GaZn₂LiSe₄ (I4̄2m, #121) by r²SCAN → volume 22.9 Å³/atom
Au₅CuSi (P4/mmm, #123) by r²SCAN → volume 16.9 Å³/atom
ZrMgO₃ (R3̄, #148) by r²SCAN → volume 11.6 Å³/atom
CaAs (P6̄2m, #189) by r2SCAN+rVV10 → volume 26.0 Å³/atom; vs measured: volume 26.39 Å³/atom (diffraction)
LiLaNi (Cmcm) by r²SCAN → volume 23.0 Å³/atom
GaYN₂ (Pna2₁, #33) by r²SCAN → volume 14.3 Å³/atom
ZnSe₂ (P4̄2₁m, #113) by HSE → volume 28.6 Å³/atom
Al₂Ca₂SrO₆ (R3̄m, #166) by r2SCAN+rVV10 → volume 13.9 Å³/atom
ScAsO₃ (R3m, #160) by r²SCAN → volume 14.6 Å³/atom
KWN2 (I-42d) by r2SCAN+rVV10 → volume 18.0 Å³/atom
Hf5Al3 (P63/mcm) by r²SCAN → volume 20.1 Å³/atom
In₂Mg₇ (P3̄1m, #162) by r²SCAN → volume 22.7 Å³/atom